DFT results

Calculations on In2SeS2 (P6_1, hexagonal) with HSE06 yield a calculated energy gap of 2.49 eV.

With r2SCAN, we obtain for the (111) surface of Y2Ir6B (Fm-3m) a vacuum work function of 4.53 eV.

Calculations on Bi2MnTe4 (R-3m, rhombohedral) with optB88-vdW yield a largest atom-resolved magnetic moment of 4.24 μB, a saturation magnetic polarisation J_s of 0.00 T and an energy change from FM to the most stable non-FM ordering of -18 meV per magnetic atom. Measurements on it find an ordered moment of 4.04 μB (for Mn, 10 K, neutron powder diffraction).

Calculations on stannite Cu2HgSnTe4 (face: (0 0 1)) with r2SCAN+rVV10, with faces that a learned potential relaxed and DFT didn't yield a formation energy of a 5 nm nanoparticle from MLIP-relaxed slabs (no DFT relaxation) of -0.056 eV/atom.

Calculations on the (001) surface of VO(PO4) (P4/nmm) with the study of adsorption in HSE06+D4 (starting from r2SCAN's structures) yield an E_ads of CO (HSE06+D4) of -0.30 eV.

Calculations on SrBi2O6 (P-31m, trigonal) with PBEsol yield a mass density of 6.96 g/cm³ and a decomposition energy ΔE_d (compound minus competing phases) of 25 meV per atom.

Calculations on fluorine at an interstitial site in SnGe7Te8 (R3m, rhombohedral) with the study of a defect (r2SCAN+rVV10, against HSE06's band edges) yield a defect formation energy at mid-gap under the most favorable growth conditions of 0.90 eV and a ΔE_f of the interstitial (E_F at mid-gap, μ of the pure element) of -2.55 eV.

Calculations on Bi2S3 (R-3m, rhombohedral) with r2SCAN+rVV10 yield a mass density of 6.52 g/cm³, a decomposition energy ΔE_d (compound minus competing phases) of 33 meV per atom and a cohesive energy per atom of 3.26 eV/atom. As measured, Bi2S3 (Pnma) has a cohesive energy of 1393.7 kJ/mol (298 K, standard enthalpy of atomisation). As measured, Bi2S3 (bismuthinite, Pnma) has a density of 6.88 g/cm³ (single crystal, X-ray density, X-ray diffraction).

Calculations on Bi7HfSb24S48 (Cm, monoclinic) with r2SCAN+rVV10 yield a bulk modulus B of 32 GPa.

With r2SCAN, we obtain for CsEuMo2O8 (Pccm, orthorhombic) a calculated energy gap of 0.44 eV.

With HSE06, we obtain for Cs3GaSe3 (P2_1/c, monoclinic) a calculated energy gap of 3.26 eV.

With r2SCAN, we obtain for Pa3Mn2Al3 (C2/m, monoclinic) a bulk modulus B of 103 GPa.

With RPBE, we obtain for YGe3 (Cmcm, orthorhombic) an energy of hydrogen adsorption with the revised Perdew–Burke–Ernzerhof (RPBE) functional of -0.08 eV.

Calculations on Ag4SnSe5 (P-1) with HSE06 yield a calculated energy gap of 0.00 eV.

Calculations on Sn7WO16 (Immm, orthorhombic) with r2SCANh (remark: the magnetic order is undecided) yield a largest atom-resolved magnetic moment of 0.87 μB, a saturation magnetic polarisation J_s of 0.00 T and an energy change from FM to the most stable non-FM ordering of -2 meV per magnetic atom.

Calculations on BaSrZr2O6 (P4/mmm, tetragonal) with HSE06 yield an n-type Fermi surface complexity factor N_v*K* from HSE06 of 2.2, a HSE06 electron effective mass along the lightest direction of 0.56 m_e, a largest principal electron effective mass (HSE06) of 0.60 m_e, a minimum vertical separation between the two lowest conduction bands near the CBM (HSE06) of 0.00 eV, an assured electron complexity factor (HSE06) of 2.2 and an assured m*_DOS,e (HSE06) of 0.98 m_e.